DFT results

Q: What does HSE give for ordered Sc0.5In0.5N [P-1]?
A: The theoretical widest gap near the Fermi level is 2.338 eV and the theoretical gap between filled and empty levels is 2.338 eV.

Task: estimate the LDA result for ordered Ge0.25Si0.75O2 [Cmmm].
Answer: theoretical widest gap near the Fermi level 3.326 eV and theoretical gap between filled and empty levels 3.326 eV

Q: What does HSE give for a neutral As antisite on the Ga site (site 2 of 6) in Ga6P5As [P3m1] (36-atom cell)?
A: The theoretical widest gap near the Fermi level is 0.807 eV and the theoretical gap between filled and empty levels is 0.807 eV.

Task: estimate the LAK result for ordered PbS0.75Se0.25 [P4/mmm].
Answer: theoretical widest gap near the Fermi level 0.802 eV and theoretical gap between filled and empty levels 0.802 eV

Task: estimate the GGA-PBE result for an Al atom occupying a Si lattice site in TiSiO4 [F-43m] (12.5% Al).
Answer: theoretical widest gap near the Fermi level 3.936 eV and theoretical gap between filled and empty levels 0.000 eV

Task: estimate the GGA-PBE result for N substituting for C (site 3 of 5) in PbSi4C5 [R3m] (1 in 15).
Answer: theoretical widest gap near the Fermi level 0.595 eV and theoretical gap between filled and empty levels 0.000 eV

Task: estimate the GGA-PBE result for Zr substituting for Ti in half-Heusler TiNiSn [F-43m] (1 in 8).
Answer: theoretical widest gap near the Fermi level 0.501 eV and theoretical gap between filled and empty levels 0.501 eV

Task: estimate the PW91 result for a Sb atom occupying a Ge lattice site (site 1 of 4) in ordered GeS0.25Se0.75 [Pm] (6.25% Sb).
Answer: theoretical widest gap near the Fermi level 0.492 eV and theoretical gap between filled and empty levels 0.000 eV
When GeS0.25Se0.75 (alloy, Pnma) is measured, the band gap is 1.27 eV (nanostructure, diffuse reflectance).

Task: estimate the LDA result for ordered Mg0.4Zn0.6O [Cm].
Answer: theoretical widest gap near the Fermi level 1.718 eV and theoretical gap between filled and empty levels 1.718 eV
In experiments on Mg0.4Zn0.6O (alloy, wurtzite, P63mc), the optical gap is 4.35 eV (film, 298 K, approximate, excitonic absorption edge, barrier layers, optical transmittance).

Task: estimate the HSE result for ordered Sc0.5In0.25Al0.25N [P2/m] (under -0.5% of biaxial strain in the (001) plane (on the ordered crystal's own axes)).
Answer: theoretical widest gap near the Fermi level 2.622 eV and theoretical gap between filled and empty levels 2.622 eV

Q: What does r²SCAN give for ordered CdAs0.5P1.5 [C2]?
A: The theoretical widest gap near the Fermi level is 1.060 eV and the theoretical gap between filled and empty levels is 1.060 eV.

Q: What does PW91 give for a Ge atom occupying a Sn lattice site in malayaite (CaSnSiO5) (1 in 4)?
A: The theoretical widest gap near the Fermi level is 3.204 eV and the theoretical gap between filled and empty levels is 3.204 eV.

Task: estimate the HSE06@PBE result for a neutral O vacancy defect (site 5 of 10) in ordered MgAl0.5In0.5PO5 [P21] (32-atom cell).
Answer: theoretical widest gap near the Fermi level 4.869 eV and theoretical gap between filled and empty levels 4.869 eV

Task: estimate the GGA-PBEsol result for a S atom occupying a Ge lattice site (site 3 of 3) in ordered Si0.5Ge0.5 [Imm2] (1 in 15).
Answer: theoretical widest gap near the Fermi level 0.323 eV and theoretical gap between filled and empty levels 0.000 eV
In experiments on Si0.5Ge0.5 (alloy, amorphous), the optical gap is 1.43 eV (film, hydrogenated a-Si,Ge:H, about 50 at.% Ge, magnetron sputtered, Tauc plot).

Task: estimate the PBE0@PBE result for Sb2Se2Te [R3m] (under +2% of biaxial strain in the (0001) plane).
Answer: theoretical widest gap near the Fermi level 0.898 eV and theoretical gap between filled and empty levels 0.898 eV

Task: estimate the HSE06@PBE result for a neutral Cd antisite on the Sn site (site 3 of 5) in CdSn5S6 [Pm] (24-atom cell).
Answer: theoretical widest gap near the Fermi level 1.094 eV and theoretical gap between filled and empty levels 1.094 eV

Task: estimate the PBE+D4 result for ordered ZnS0.875Se0.125 [Pm].
Answer: theoretical widest gap near the Fermi level 1.803 eV and theoretical gap between filled and empty levels 1.803 eV

Q: What does HSE06@PBE give for NaNO3 [C2/c]?
A: The theoretical widest gap near the Fermi level is 5.196 eV and the theoretical gap between filled and empty levels is 5.196 eV.

Task: estimate the GGA-PBE result for ordered In0.25Ga0.75N [Pm].
Answer: theoretical widest gap near the Fermi level 1.033 eV and theoretical gap between filled and empty levels 1.033 eV
Measurements on In0.25Ga0.75N (alloy, P63mc) find a band gap of 2.55 eV (film, 105 nm, 295 K, optical transmission).

Task: estimate the mBJ result for an Ag atom occupying a Mg lattice site in NiAs-type MgS (1 in 18) (remark: doubtful).
Answer: theoretical widest gap near the Fermi level 3.482 eV

Q: What does AM05 give for WO3 [Cmcm] (under +2.4% of biaxial strain in the (010) plane)?
A: The theoretical widest gap near the Fermi level is 1.019 eV and the theoretical gap between filled and empty levels is 1.019 eV.
Measurements on WO3 (P21/c) find a band gap of 2.8 eV (n-type).

Q: What does optB88-vdW give for a neutral N vacancy defect (site 1 of 4) in YSc5N6 [P2/m] (24-atom cell)?
A: The theoretical widest gap near the Fermi level is 0.403 eV and the theoretical gap between filled and empty levels is 0.000 eV.

Task: estimate the HSE result for Na3VO4 [I-42m] (under +2.4% of biaxial strain in the (001) plane).
Answer: theoretical widest gap near the Fermi level 5.478 eV and theoretical gap between filled and empty levels 5.478 eV

Task: estimate the GGA-PBEsol result for α-CoSO4.
Answer: theoretical widest gap near the Fermi level 0.335 eV and theoretical gap between filled and empty levels 0.098 eV

Q: What does PBEsol+D3(BJ) give for a neutral S vacancy defect in ordered GaTe0.75S0.25 [P3m1] (32-atom cell)?
A: The theoretical widest gap near the Fermi level is 0.220 eV and the theoretical gap between filled and empty levels is 0.040 eV.

Task: estimate the GGA-PBEsol result for a N atom occupying an O lattice site (next to 1 Ti) in Ba2SnTiO6 [Amm2] (1 in 18).
Answer: theoretical widest gap near the Fermi level 1.075 eV and theoretical gap between filled and empty levels 0.112 eV

Task: estimate the GGA-PBEsol result for GeSi2N4 [Pm].
Answer: theoretical widest gap near the Fermi level 3.656 eV and theoretical gap between filled and empty levels 3.656 eV

Task: estimate the HSE06@PBE result for a neutral Si antisite on the Ge site (site 3 of 3) in ordered Ge0.3Si0.7 [R3m] (30-atom cell).
Answer: theoretical widest gap near the Fermi level 1.131 eV and theoretical gap between filled and empty levels 1.131 eV
Measurements on Ge0.3Si0.7 (alloy, amorphous) find an optical gap of 1.5 eV (film, hydrogenated (a-Si1-xGex:H)).

Task: estimate the HSE result for Sb substituting for Se in wurtzite ZnSe [P63mc] (under +2% of biaxial strain in the (0001) plane, 1 in 18).
Answer: theoretical widest gap near the Fermi level 1.520 eV, theoretical gap between filled and empty levels 0.302 eV, net spin moment of the cell 1 μB and largest spin moment on one atom 0.241 μB
In experiments on undoped ZnSe (wurtzite, P63mc), the band gap is 2.8 eV.

Task: estimate the HSE06@PBE result for ReSTe [I-4m2].
Answer: theoretical widest gap near the Fermi level 0.651 eV and theoretical gap between filled and empty levels 0.651 eV

Task: estimate the HSE06@PBE result for ordered In0.5Ga0.25Al0.25N [Cm].
Answer: theoretical widest gap near the Fermi level 1.589 eV and theoretical gap between filled and empty levels 1.589 eV

Task: estimate the HSE result for Ge6S3Se2Te [P3m1].
Answer: theoretical widest gap near the Fermi level 0.399 eV and theoretical gap between filled and empty levels 0.399 eV